monoclinic hafnium(IV) oxide (P2₁/c, monoclinic) by MACE-MPA-0 (machine-learned potential) => volume 11.8 Å³/atom; vs observed: volume 11.53 Å³/atom (diffraction)
Cr₂AuO₄ (Fd3̄m, cubic) by r2SCAN => calculated gap between filled and empty bands at the mesh's k-points, which can be wider than the band gap (0 if under 0.1 eV) 0.00 eV
low quartz (silicon(IV) oxide), (0001) in-plane biaxial strain of +3.6%, no out-of-plane cell relaxation by PBEsol => energy relative to the unstrained cell 6.012 meV/atom, mean in-plane stress, positive in tension 2.425 GPa
InFeTiO₄ (Imma, orthorhombic) by PBE+U => energy of formation -2.31 eV/atom
Ba₃B₆Ge₂O₁₆ (P1̄, triclinic), (001) biaxial strain, ε = +2% by PBEsol => energy relative to the unstrained cell 4.256 meV/atom, mean in-plane stress, positive in tension 2.837 GPa
InVSe₄ (P2₁/c, monoclinic), NSP calculation by LDA (remark: doubtful: it includes the strain energy of another functional's geometry) => energy relative to the ferromagnetic start -6.43 meV per V atom
Ti₃InN₄ (Pm3̄m, cubic) by WC (remark: doubtful: it includes the strain energy of another functional's geometry) => energy of formation -1.12 eV/atom
In₃Ga₃S₂Se₄, two-dimensional structure by PBEsol (remark: doubtful) => ionization energy 6.04 eV
Li₄GeCO₆ (C2, monoclinic), 16 GPa by r2SCAN => lattice constant a 8.972 Å, lattice constant b 5.138 Å, lattice constant c 5.219 Å, density 3.493 g/cm³, mean distance to the nearest neighbour 1.598 Å
AsSbSeTe2 (Imm2) by MACE-MPA-0 (machine-learned potential) => lowest optical phonon at the zone centre (negative if imaginary) -73.49 cm⁻¹
CoRu3Ge2Si2 (Pm) by PBEsol => density 8.664 g/cm³, mean distance to the nearest neighbour 2.408 Å, lattice constant a 5.781 Å, lattice constant b 2.972 Å, lattice constant c 6.288 Å, β of the conventional cell 90.31 °
HfZrTi₂O₈ (Pmm2, orthorhombic), +3.6% uniaxial deformation along [001] by MACE-MPA-0+D3(BJ) (machine-learned potential) => lowest optical phonon at the zone centre (negative if imaginary) -115.2 cm⁻¹
Cs₂SnBrClI₄ (I4mm, tetragonal), (001) biaxial strain, ε = +3% by PBEsol (remark: doubtful) => hole mass (harmonic mean over directions) 0.806 m_e
Zr₃Mo₄CrN₈ (P3m1, trigonal), uniaxial [0001] strain of +1.6%, laterally clamped by PBEsol (remark: doubtful) => mean distance to the nearest neighbour 2.180 Å, shortest distance from Mo to its first shell of neighbours 2.162 Å, longest distance from Mo to its first shell of neighbours 2.212 Å
gamma-P3N5 (Imm2), -3.6% biaxial strain in the (001) plane, other dimensions held by PET-OMat-S+D3(BJ) (machine-learned potential) => energy relative to the unstrained cell 46.27 meV/atom, mean in-plane stress, positive in tension -24.30 GPa
HfVCSi (R3m, rhombohedral), 5 GPa by PBEsol (remark: doubtful: the average over energy may be far from the value at the Fermi level itself, and can even change the other way) => density of states within about 0.2 eV of the Fermi level 0.685 states/eV per atom
ordered Ga₀.₅Al₀.₅Sb (R3m, rhombohedral) by LDA => shear modulus (Hill average) 33.29 GPa, Young's modulus (Hill average) 83.40 GPa, elastic constant C11 106.2 GPa, elastic constant C12 34.21 GPa, elastic constant C13 28.28 GPa
AlGa₂P₃ (I4̄m2, tetragonal), (001) biaxial strain, ε = +2% by PBEsol => hole mass (harmonic mean over directions) 0.253 m_e, energy relative to the unstrained cell 6.409 meV/atom, mean in-plane stress, positive in tension 2.557 GPa
BaZnAsF (P4/nmm, tetragonal) by SCAN (remark: doubtful: it includes the strain energy of another functional's geometry) => energy of formation -2.06 eV/atom
epsilon-dititanium nitride, +1.5% uniaxial deformation along [100] by PBE => lowest optical phonon at the zone centre (negative if imaginary) 80.26 cm⁻¹
Tb₃NiSi₂ (Pnma, orthorhombic) by PBE => lattice constant a 11.33 Å, lattice constant b 4.129 Å, lattice constant c 11.31 Å; vs observed: a = 11.308, b = 4.131, c = 11.225 Å (polycrystal, 298 K, powder X-ray diffraction, on the paper's own axes)
Li₂VBiO₆ (R3, rhombohedral) by HSE06 => calculated smallest direct gap 2.454 eV
CoNiBr₄, two-dimensional structure by LDA => largest spin moment on one atom 2.263 μB
delta′-niobium(III) nitride, +1% uniaxial deformation along [0001] by PET-OMAD-S (machine-learned potential) (remark: without LO-TO splitting) => top optical phonon 649 cm-1
cubic calcium difluoride by PBE+D3 => energy of formation -3.96 eV/atom; vs observed: formation enthalpy -1228 kJ/mol (fluorite, 298.15 K)
corundum-type divanadium trioxide (R3̄c, rhombohedral) by PBE => volume 9.8 Å³/atom; vs observed: volume 9.86 Å³/atom (diffraction)
ordered Cd₀.₅Zn₀.₅Se (P3m1, trigonal), (0001) biaxial strain, ε = +0.5% by WC (remark: without LO-TO splitting) => top optical phonon 212 cm-1
MnNi3 (P-6m2) by LDA => volume 10.0 Å³/atom; vs observed: MnNi3 (Pm-3m): volume 11.60 Å³/atom (diffraction)
RhPtAl₂ (P4/mmm, tetragonal) by PBE => lowest optical phonon at the zone centre (negative if imaginary) 96.17 cm⁻¹
Al3AsSb2 (Imm2) by WC => calculated band gap 0.94 eV
ordered GaSe₀.₅S₀.₅ (P6₃mc, hexagonal), (0001) biaxial strain, ε = -0.5% by PBEsol+D3(BJ) => hole mass (harmonic mean over directions) 0.288 m_e, energy relative to the unstrained cell 0.559 meV/atom, mean in-plane stress, positive in tension -0.675 GPa
FeB-type titanium monosilicide, 2.5 GPa by LDA => volume 13.9 Å³/atom